First-principles data

GGA-PBEsol predicts that HfO4Ti (No. 115) (P = 3 GPa) has an atomic volume of 10.1 A^3/atom.

HSE06@PBE predicts that θ-Al2O3 has a theoretical lowest direct bandgap of 7.021 eV. Experimentally, Al2O3 (hR10, R-3c) has a band gap of 8.7 eV (ceramic, >99% purity).

r²SCAN predicts that AlGa2InO6 (No. 164) (ε_biax = -0.75% in the (10-10) plane) has a theoretical electronic band gap of 2.62 eV.

CHGNet 0.3.0 (machine-learned potential) gives AsFe6Sn (No. 187) (ε_biax = -2% in the (0001) plane) a strain energy per atom of 4.507 meV/atom and an average of the two in-plane principal stresses (tension taken as positive) of -2.896 GPa.

r²SCAN predicts that AlN2Ti (No. 123) has a K0 of 278 GPa.

GGA-PBEsol gives Ga3In2P5 (No. 160) (ε_biax = -0.75% in the (0001) plane) an average electron effective mass of 0.09 m0.

PET-OMat-S+D3(BJ) (machine-learned potential) gives As2Mg3 (No. 224) (remark: without LO-TO splitting) an ω_max(Γ) of 360 cm⁻¹.

revTPSS gives WMo6C7 (P-6m2) (at 6 GPa) an electronic density of states near the Fermi level (within about 0.4 eV) of 0.206 states/eV per atom.

GGA-PBE gives ReTe4W (No. 187) a net magnetization of 0.14 μ_B/atom.

GGA-PBE predicts that Ge2STe (Cm) has a theoretical lowest direct bandgap of 0.466 eV.

revPBE predicts that O8Si3Sn (No. 160) has an atomic volume of 20.3 A^3/atom.

GGA-PBE gives Fe6Ge6Nb (No. 191) a lattice parameter a of 5.031 Å, a c-axis lattice parameter of 8.096 Å, a ρ_calc of 8.082 g/cc and a ⟨dNN⟩ of 2.526 Å. In the lab, it shows a = 5.01, c = 8.013 Å (powder, neutron diffraction).

SevenNet-l3i5 (machine-learned potential) gives AlGeLa (No. 109) a GH of 34.34 GPa, a modulus of elasticity (Hill average) of 89.64 GPa, a C11 of 111.4 GPa, a C12 of 53.66 GPa, a C13 of 57.95 GPa and a C33 of 131.4 GPa.

GFN1-xTB (tight binding) predicts that N5V4Zr (No. 166) (remark: doubtful: it relaxed to a cell whose proportions differ from the given one's by over 8%) has a K0 of 184 GPa.

RPBE predicts that NiAs-type MnSb (No. 194) (AFM, alternating (10-10) planes) has an electronic density of states near the Fermi level (within about 0.4 eV) of 0.700 states/eV per atom, a highest spin magnetic moment among all atomic sites of 3.113 μB and an energy referenced to the solution from a ferromagnetic initial guess of 85.76 meV per Mn atom. In the lab, MnSb (P63/mmc) shows an ordered moment of 3.3 μB (powder, for Mn, 293 K, form factor extrapolated to H = 0, neutron diffraction).

PBE+D3 predicts that a nanosheet of I2Sn has a mean 2D Young's modulus of 15.89 N/m.